formula  space group  theory  result  expt.
antifluorite Li2Te  -  HSE06  theoretical direct gap Eg^dir 3.98 eV  -
Ca9Sb4As2O2  I4/m  r2SCAN+rVV10  theoretical band gap 0.70 eV  -
SrTcO3  Pm-3m  r²SCAN  largest local moment 1.46 μB; μ_0M_s 0.00 T; energy change from FM to the most stable non-FM ordering -440 meV per magnetic atom  SrTcO3 (perovskite, Pnma): ordered moment 1.9 μB (powder, for Tc, earlier experiment)
Mn2PtTe  Cmme  r²SCAN  theoretical band gap 0.00 eV  -
LiNbO3-type FeGaO3  -  r2SCAN+U  theoretical band gap 2.76 eV  FeGaO3 (rhombohedral, R3c): band gap 2.26 eV (film, nanostructure, UV-vis absorption)
hausmannite (Mn3O4)  -  r2SCAN+U  atomic volume 11.3 Å³/atom  volume 11.25 Å³/atom (295 K, diffraction)
K6AlMoO4F7  P3m1  r²SCAN  E_form -2.93 eV atom⁻¹  -
Mn2OCl4  I41/amd  r2SCAN+U  atomic volume 21.7 Å³/atom  -
BaLaFe2O5  P4/mmm  r2SCAN+U  theoretical density 6.37 g/cm^3; energy relative to competing phases 25 meV per atom  -
AcCrO3  Pm-3m  r2SCAN+U  theoretical direct gap Eg^dir 2.94 eV  -
Pt2MnAl  I4/mmm  r²SCAN  atomic volume 14.5 Å³/atom  -
Mn4AsCl5  I41/amd  r2SCAN+U  E_form -1.24 eV atom⁻¹  -